RbLaTi2O6 (Pmm2, no. 25) by r2SCAN meta-GGA → energy of formation -3.30 eV/atom
ZnIr2Se4 (Fd-3m) by r2SCAN meta-GGA → shear modulus 45 GPa, Young's modulus 117 GPa
pyroxene SrMnGe2O6 by r²SCAN+U → net moment 0.00 μB/atom
Gd5Au10Cd3In2 (I4/mmm, no. 139) by r2SCAN meta-GGA → net moment 1.83 μB/atom
AsTeCl (Amm2, no. 38) by r²SCAN+D4 → density 4.00 g/cm³, energy above competing phases 134 meV/atom
CaSiH6 (R-3, no. 148) by DFT (PBE) → net moment 0.00 μB/atom
Hf(AsO4)Cl (P4/nmm), gap: HSE06, wavelength: 589, thickness: 500 by an independent-particle absorption spectrum (r²SCAN, shifted to HSE06's gap) → Abbe number 45.6
CdZnB4S8 (P-4, no. 81) by r2SCAN meta-GGA → energy of formation -0.56 eV/atom
indium sulfide bromide (InSBr) (P2_1/c, no. 14) by G0W0@r²SCAN → least direct gap by G0W0 from r2SCAN 3.74 eV, excess of the least direct gap over the band gap by G0W0 from r2SCAN 0.00 eV
Cs3VSe4 (P2_1/m, no. 11) by DFT (PBE) → density 3.74 g/cm³, energy above competing phases -139 meV/atom, cohesive energy 3.37 eV/atom
CsCl-type rubidium bromide by r²SCAN0 → energy of formation -2.02 eV/atom; vs experimental value: RbBr (cubic, Fm-3m): formation enthalpy -394.6 kJ/mol (298 K)
CsSnCl3 (P-3m1) by DFT (PBE) → density 2.65 g/cm³, energy above competing phases 58 meV/atom, cohesive energy 3.08 eV/atom; vs experimental value: CsSnCl3 (monoclinic, P21/c): density 3.45 g/cm³ (single crystal, directly measured density)
hexagonal zirconium monoxide by DFT (PBE) → bulk modulus 197 GPa
cesium copper trichloride (CsCuCl3) (P-1, no. 2) by r²SCAN+rVV10 → volume 38.0 Å³/atom; vs experimental value: CsCuCl3 (P6122): volume 26.94 Å³/atom (diffraction)
Ba4Mo9S22 (P1, no. 1) by r²SCAN+rVV10 → bulk modulus 51 GPa
LuCr2Al4 (I4/mmm) by r2SCAN meta-GGA → density 5.55 g/cm³, energy above competing phases 72 meV/atom, cohesive energy 3.96 eV/atom, states at Fermi level 0.37 per eV per atom